Calculated properties

Crystal & Symmetry & System & Method & Remark & Result & experiment \\
\hline
SrPd & Cmcm & - & DFT-r2SCAN & - & mean Fermi velocity 3.373 10⁵ m/s & - \\
MoWS4 & - & ultrathin sheet, +3% in-plane biaxial strain & DFT-PBEsol & - & mean distance to the nearest neighbour 2.413 Å; height between the outermost atoms 3.063 Å; shortest distance from S to its first shell of neighbours 2.410 Å; longest distance from S to its first shell of neighbours 2.423 Å & - \\
TlGaBi2 & P4/mmm & -1.6% uniaxial strain along [100] & DFT-PBE & doubtful & mean Fermi velocity 6.088 10⁵ m/s; energy relative to the unstrained cell 0.515 meV/atom & - \\
In2GaS3 & Immm & - & DFT-PBE & - & lattice constant a 3.893 Å; lattice constant b 5.720 Å; lattice constant c 11.80 Å; density 4.999 g/cm³; mean distance to the nearest neighbour 2.739 Å; shortest distance from S to its first shell of neighbours 2.711 Å & - \\
platinum (Pt) & - & - & optB88-vdW & - & Poisson's ratio (Hill average) 0.410; longitudinal speed of sound in a polycrystal 3.839 km/s; transverse speed of sound in a polycrystal 1.500 km/s; elastic Debye temperature 201.8 K & Poisson's ratio = 0.38 (polycrystal, 295 K), longitudinal speed of sound = 3.96 km/s (298 K), transverse speed of sound = 1690 m/s (fcc), Debye temperature = 225 K (average value) \\
HfZr2TiO8 & P2 & - & DFT-PBEsol & - & lattice constant a 5.561 Å; lattice constant b 5.570 Å; lattice constant c 5.875 Å; density 5.551 g/cm³; mean distance to the nearest neighbour 2.002 Å; β of the conventional cell 118.1 ° & - \\
Cd2SeS & P-4m2 & - & Stillinger-Weber (force field) & - & elastic constant C44 40.78 GPa; Poisson's ratio (Hill average) 0.240; longitudinal speed of sound in a polycrystal 4.447 km/s; transverse speed of sound in a polycrystal 2.600 km/s; elastic Debye temperature 288.9 K & - \\
MnPtNi6 & Fm-3m & uniaxial [001] strain of +2.25% & WC & - & density of states within about 0.2 eV of the Fermi level 1.216 states/eV per atom; largest spin moment on one atom 3.368 μB & - \\
NbMoSe3S & P3m1 & - & r²SCAN+rVV10 & doubtful: it includes the strain energy of another functional's geometry & energy of formation -0.9 eV/atom & - \\
titanium monoaluminide (TiAl) & P-6m2 & biaxially strained by -2% in the (0001) plane & MACE-MPA-0 (machine-learned potential) & - & energy relative to the unstrained cell 8.634 meV/atom; mean in-plane stress, positive in tension -4.428 GPa & - \\
W2CoNi & P4/mmm & - & DFT (LDA) & not the ground state; doubtful & energy of formation 0.2 eV/atom & - \\
titanium orthosilicate (TiSiO4) & F-43m & - & DFT-PBEsol & doubtful & hole mass (harmonic mean over directions) 1.642 m_e & - \\
BiSbS3 & C2/m & - & PET-MAD-S 1.6 (machine-learned potential) & doubtful: it includes the strain energy of another functional's geometry & energy of formation -0.3 eV/atom & - \\
LaNi4Cu & P-6m2 & uniaxial [0001] strain of +0.5% & DFT-PBEsol & - & volume 14 Å³/atom & - \\
Fe3Au & Pm-3m & - & DFT-r2SCAN & - & volume 14 Å³/atom & - \\
YScGaN3 & P3m1 & - & PET-OMAD-S (machine-learned potential) & - & elastic constant C44 71.79 GPa & - \\
Ce2ZrSe6 & P-3m1 & - & DFT-PBEsol & doubtful & elastic constant C44 22.12 GPa; Poisson's ratio (Hill average) 0.380; longitudinal speed of sound in a polycrystal 3.919 km/s; transverse speed of sound in a polycrystal 1.722 km/s; elastic Debye temperature 198.4 K & - \\
W2MoS4Se2 & - & ultrathin sheet & DFT-PBEsol & - & lattice constant a 3.185 Å; lattice constant b 16.54 Å; mean distance to the nearest neighbour 2.422 Å; height between the outermost atoms 3.299 Å; shortest distance from W to its first shell of neighbours 2.391 Å; longest distance from W to its first shell of neighbours 2.518 Å & - \\
TlPbClI2 & P4/mmm & at 4.5 GPa & DFT-PBEsol & - & lattice constant a 5.911 Å; lattice constant c 5.217 Å; density 6.385 g/cm³; mean distance to the nearest neighbour 3.014 Å; shortest distance from Pb to its first shell of neighbours 2.608 Å; longest distance from Pb to its first shell of neighbours 2.608 Å & - \\
MgZn3O4 & P3m1 & -1.6% biaxial strain in the (0001) plane & PBEsol+D3 & - & calculated band gap 1.3 eV & MgZn3O4 (alloy, P63mc): band gap = 3.83 eV (film, optical absorption) \\
rutile vanadium(IV) oxide & - & initial structure: rutile & DFT-PBE & - & energy of formation -2.4 eV/atom & formation enthalpy = -713 kJ/mol (tetragonal) \\
Hg2Cd4Se5Te & P3m1 & - & Stillinger-Weber (force field) & - & lowest optical phonon at the zone centre (negative if imaginary) 27.25 cm⁻¹ & - \\
MgZnS2 & Cm & +2.4% (001) biaxial strain, out-of-plane dimension fixed & DFT-PBEsol & - & energy relative to the unstrained cell 9.966 meV/atom; mean in-plane stress, positive in tension 3.434 GPa & - \\
GeAs2S2Te2 & R-3m & - & vdW-DF2 & doubtful & density of states within about 0.2 eV of the Fermi level 0.072 states/eV per atom & - \\
Ga3AlO6 & Cm & -1.5% uniaxial strain along [001] & DFT-PBE & - & energy relative to the unstrained cell 1.787 meV/atom; uniaxial stress, positive in tension -3.478 GPa & - \\
PtPb4 & Ccce & - & DFT-r2SCAN & - & density of states within about 0.4 eV of the Fermi level 0.434 states/eV per atom & - \\
indium(II) telluride (InTe) & P-6m2 & - & GW (G₀W₀@PBEsol) & - & calculated smallest direct gap 0.675 eV & InTe (tetragonal TlSe-type, I4/mcm): band gap = 0.4 eV (77 K, scanning tunnelling spectroscopy) \\
SnGe4Te5 & Cm & -1.2% biaxial strain in the (001) plane & DFT-r2SCAN & - & hole mass (harmonic mean over directions) 0.156 m_e; energy relative to the unstrained cell 2.198 meV/atom; mean in-plane stress, positive in tension -0.985 GPa & - \\
ZrSiC2 & P6_3mc & - & DFT-PBE & doubtful: it includes the strain energy of another functional's geometry & energy of formation 0.0 eV/atom & - \\
In2GaSb2As & Imm2 & - & DFT-r2SCAN & - & energy of formation -0.3 eV/atom & - \\
Ga3P2As & P3m1 & - & DFT-HSE06 & - & calculated band gap 1.7 eV & - \\
NbMoCN & P3m1 & +1.5% uniaxial strain along [0001], other dimensions held & DFT (LDA) & - & density of states within about 0.2 eV of the Fermi level 0.372 states/eV per atom; mean Fermi velocity 3.181 10⁵ m/s & - \\